Computed values

DFT-r2SCAN gives SiO2 [Pnma] a V/N of 8.4 Å³/atom. Experiment gives SiO2 (P3221) a volume of 12.58 Å³/atom (298 K, diffraction).
DFT-HSE06 predicts that AuTlI4 (gold thallium iodide) [C2/m] (at 1 gigapascals) has a V/N of 39.6 Å³/atom.
DFT-r2SCAN predicts that ZrBi2Sb (zirconium bismuth antimonide) [Cmc21] has a V/N of 27.1 Å³/atom.
DFT-PBEsol predicts that Ba2SnGeO6 [P4/mmm] (-1.2% biaxial strain in the (001) plane) has a V/N of 12.8 Å³/atom.
WC gives the V-Mo compound VMo2 [P-3m1] a V/N of 14.7 Å³/atom.
DFT-r2SCAN gives the V-Mo-Ni compound V2MoNi [P4/mmm] (at 3 gigapascals) a V/N of 12.9 Å³/atom.
DFT-r2SCAN gives the Fe-Pd compound FePd7 [Fm-3m] (+2.25% isotropic strain within the (110) plane) a V/N of 15.1 Å³/atom.
DFT-r2SCAN gives Ba2MnTeO6 [P4/mmm] a V/N of 13.9 Å³/atom. Measurements on Ba2MnTeO6 (Fm-3m) find a volume of 13.84 Å³/atom (100 K, diffraction).
DFT-PBEsol predicts that BaEr2PdO5 (barium erbium palladium oxide) [Immm] has a V/N of 14.0 Å³/atom.
DFT-r2SCAN predicts that Ge3Sn8C [P3m1] (-1.5% isotropic strain within the (0001) plane) has a V/N of 28.2 Å³/atom.
DFT-HSE06 gives Ta3Zr2Fe2 [C2/m] (-1.2% biaxial strain in the (001) plane) a V/N of 17.2 Å³/atom.
r2SCAN+D3(BJ) gives HfSn2Se6 (hafnium tin selenide) [C2/m] a V/N of 26.2 Å³/atom.
PET-OMat-S (machine-learned potential) predicts that PbZn4Se5 [I-4m2] has a V/N of 26.4 Å³/atom.
HSE06+D3(BJ) gives Zr2NbMoS8 [Imm2] a V/N of 19.3 Å³/atom.
DFT-r2SCAN predicts that Hg5S3Se2 [Cm] ([010] axis strained uniaxially by +2.4%) has a V/N of 27.7 Å³/atom.
MS-B86bl predicts that As2S2Se [Immm] has a V/N of 22.2 Å³/atom.
GAM predicts that Pt2SSe [P-4m2] has a V/N of 20.7 Å³/atom.
DFT-HSE06 predicts that AuSbO2 [R-3m] has a V/N of 17.2 Å³/atom.
PET-OMat-S (machine-learned potential) predicts that La2Ni4Al3Si (lanthanum nickel aluminum silicide) [P-4m2] has a V/N of 17.3 Å³/atom.
DFT-PBEsol gives Ba2PdIn7 [P-4m2] a V/N of 27.7 Å³/atom.
DFT-r2SCAN gives Co2FePd [P4/nmm] a V/N of 12.2 Å³/atom.
rev-vdW-DF2 predicts that Ta2GaSe2 [R-3m] has a V/N of 19.6 Å³/atom.
DFT-HSE06 gives Te2SeSO8 [Cm] ([100] axis strained uniaxially by -2.4%) a V/N of 15.3 Å³/atom.
DFT-r2SCAN predicts that ZnO [P3m1] (+2.4% uniaxial strain along [11-20]) has a V/N of 11.9 Å³/atom. Measurements on unstrained ZnO (P63mc) find a volume of 11.80 Å³/atom (diffraction).
LAK gives Li2CaZrAs4 (lithium calcium zirconium arsenide) [P4mm] a V/N of 19.6 Å³/atom.
DFT-PBEsol predicts that Nb3MoN4 (niobium molybdenum nitride) [P-6m2] has a V/N of 10.3 Å³/atom.
TM gives Nb2C [P-3m1] a V/N of 14.0 Å³/atom.
r2SCAN+D3(BJ) predicts that TaNb3S5Te3 [P3m1] has a V/N of 22.1 Å³/atom.
DFT-r2SCAN gives In6P4AsSb [P3m1] (-3% biaxial strain in the (0001) plane) a V/N of 26.5 Å³/atom.
rev-vdW-DF2 predicts that HfW2S8 (hafnium tungsten sulfide) [P-3m1] has a V/N of 25.0 Å³/atom.
DFT-r2SCAN gives TaAsS [P4/nmm] a V/N of 17.3 Å³/atom.
vdW-DF3-opt1 gives Ba3BiO (barium bismuth oxide) [Pm-3m] a V/N of 31.4 Å³/atom.